Computed values

RhMo [R-3m, no. 166], under biaxial strain of +2% in the (0001) plane, other dimensions fixed | WC | computed E_gap: 0.00 eV [measured: unstrained RhMo (phase not stated): band gap = 0 eV (a metal, no gap)]
TiPbCO [P3m1, no. 156] | HSEsol | computed E_gap: 0.00 eV
Ga3PAsSb [Imm2, no. 44] | WC | computed E_gap: 0.20 eV
Hf2PtS5Se, sheet | HSE06@PBE | computed E_gap: 1.87 eV
B2NP [P-4m2, no. 115], 67% unlike-species pairs, Pm ordering | HSE06@PBE | computed E_gap: 1.35 eV
Na2TaNbO6 [P4/m], +1% biaxial strain in the (001) plane | HSE06@PBE | computed E_gap: 3.74 eV
HfZrCrN3 [I4mm] | HSE06 | computed E_gap: 0.00 eV
w-boron nitride [P63mc, no. 186] | PBEsol0 | computed E_gap: 7.18 eV [measured: BN (phase not stated): band gap = 5.8 eV (298 K)]
Ge2OF2 [C2/m, no. 12], under biaxial strain of -1% in the (001) plane | LDA | computed E_gap: 2.98 eV
CrRb3Cl6 [I4/mmm, no. 139] | LDA+U | computed E_gap: 2.15 eV
Mg3CdSSe3 [R3m, no. 160] | GLLB-SC | computed E_gap: 4.06 eV
ordered GeSe0.5Te0.5 [Cm, no. 8] | LDA | computed E_gap: 0.31 eV
BaPbPI [Pmm2], on the lattice of BaPbAsI | HSE06 | computed E_gap: 0.41 eV
hcp Rh [P63/mmc], at 4.5 GPa | LDA (VWN) | computed E_gap: 0.00 eV [measured: Rh (Fm-3m) at ambient pressure: band gap = 0 eV (a metal, no gap)]
Cu2NF [P-4m2, no. 115], at 5 GPa | SCAN | computed E_gap: 0.00 eV
ReWS2Se2 [P3m1, no. 156] | r²SCAN+D3(BJ) | computed E_gap: 0.00 eV
Ga8P3NAs4 [R3m, no. 160] | HSE06 | computed E_gap: 0.00 eV
TaGaCa2N4 [P4mm, no. 99], at the lattice parameters of Sr2GaTaN4 | vdW-DF-C09 | computed E_gap: 0.67 eV
Sr2NiMoO6 [I4/m], +1% uniaxial strain along [100] | PBEsol | computed E_gap: 0.47 eV [measured: Sr2NiMoO6 (I4/m): band gap = 2.1 eV (nanostructure, optical absorption)]
LaIn2Sn [P4/mmm], +1% biaxial strain in the (110) plane | TPSS | computed E_gap: 0.00 eV
ordered InSe0.5S0.5, two-dimensional crystal | HSE06@PBE | computed E_gap: 2.55 eV
GeTiO4 [Cmmm, no. 65] | GW (G₀W₀@PBE) | computed E_gap: 2.63 eV
Na2LiS3 [Amm2], +2% biaxial strain in the (001) plane | PBEsol | computed E_gap: 0.46 eV
ordered Sn0.25Ge0.75Se [Pm, no. 6], shear strain of +3.38% between the [010] and [001] directions | rev-vdW-DF2 | computed E_gap: 0.57 eV